DFT results

Compound, Symmetry, System, Theory, Volume [Å³/atom], experiment
GeSiCSn, "Pmm2, orthorhombic", P = 10 GPa, RPBE, 17, -
wurtzite InP, P63mc, -, GFN1-xTB (tight binding), 27, InP (F-43m): volume = 25.41 Å³/atom (diffraction)